Computed values

According to r2SCAN+rVV10, Cr2(SO4)3 (space group R-3) has a formation energy of -1.77 eV per atom. Measurements on Cr2(SO4)3 (R-3) find a formation enthalpy of -695.7 kcal/mol (298 K).

According to vdW-DF2, In2BP3O12 (space group P63/m) has a formation energy of -2.16 eV per atom.

According to r2SCAN meta-GGA, orthorhombic LiBH₄ (space group Pnma, orthorhombic) has a formation energy of -0.38 eV per atom. In experiments on it, the formation enthalpy is -45.9 kcal/mol (298.15 K).

At the GGA-PBEsol level, C15 LuFe₂ shows a formation energy of -0.15 eV per atom.

According to r2SCAN meta-GGA, orthorhombic Cs₂AgVS₄ (space group Fddd, orthorhombic) has a formation energy of -1.17 eV per atom.

According to r2SCAN-L, beta-SeCl₄ has a formation energy of -0.43 eV per atom. In the lab, it shows a formation enthalpy of -46.1 kcal/mol (298 K).

At the PET-OMATPES (a learned potential that was trained on r2SCAN), at its own relaxed structure and not DFT's level, Magnéli phase W₁₈O₄₉ shows a formation energy of -2.24 eV per atom. Experimentally, it has a formation enthalpy of -13800 kJ/mol (monoclinic).

According to revPBE, orthorhombic EuF₃ (remark: it relaxed far from the starting structure) has a formation energy of -3.45 eV per atom. Measurements on it find a formation enthalpy of -1620 kJ/mol (orthorhombic).

At the revPBE+D3 level, type-I clathrate K₄Si₂₃ shows a formation energy of -0.07 eV per atom.

According to BLYP, tetragonal ZnSb₂O₆ (space group P4₂/mnm, tetragonal) has a formation energy of -1.31 eV per atom.

At the RPA level, Ni2P (space group P-62m) (on the r2SCAN structure) shows a formation energy of -0.41 eV per atom. Experiment gives it a formation enthalpy of -44 kcal/mol (298 K).

According to PBE+D3, L21 Co₂TiSi has a formation energy of -0.75 eV per atom. When it is measured, the formation enthalpy is -245 kJ/mol (give or take 0.018, at 298 K, by direct synthesis calorimetry).

At the rev-vdW-DF2 level, alpha-InCl shows a formation energy of -0.97 eV per atom. In experiments on InCl (P213), the formation enthalpy is -0.965 eV/atom (298 K).

According to r2SCAN+D4, orthorhombic ScSI (space group Pmmn, orthorhombic) has a formation energy of -1.89 eV per atom.

At the r2SCAN meta-GGA level, n = 2 Ruddlesden–Popper Sr₃Ti₂O₇ shows a formation energy of -3.40 eV per atom.

According to r2SCAN+rVV10, CeRu2Si2 (space group I4/mmm) has a formation energy of -0.93 eV per atom.

At the HSE06+D3 level, monazite-type SrCrO₄ shows a formation energy of -2.26 eV per atom. In experiments on it, the formation enthalpy is -1435 kJ/mol, or -2.479 eV/atom (monoclinic).

According to PBE+D3, Ga4SnS7 (space group Pc) (remark: D3 may have made this false) has a formation energy of -0.68 eV per atom.

According to optB86b-vdW, monoclinic TlGaSe₂ (space group C2/c, monoclinic) (remark: it relaxed far from the starting structure) has a formation energy of -0.55 eV per atom.

At the r2SCAN meta-GGA level, TiAl3-type TaPd₃ shows a formation energy of -0.48 eV per atom. Measurements on it find a formation enthalpy of -144.4 kJ/mol, or -0.3742 eV/atom (direct synthesis calorimetry at 1473 K).

According to HSE06+D3, monoclinic Rb₂Zn₃(SeO₃)₄ (space group P2₁/c, monoclinic) has a formation energy of -1.28 eV per atom.

At the r2SCAN+D4 level, trigonal Cs₃Bi₂I₆Cl₃ (space group P3̄m1, trigonal) shows a formation energy of -1.31 eV per atom.

At the HSE06 hybrid DFT level, orthorhombic BaY₂ZnO₅ (space group Pnma, orthorhombic) shows a formation energy of -2.99 eV per atom.

According to OFR2, Ni2NbAl (space group Fm-3m) has a formation energy of -0.45 eV per atom.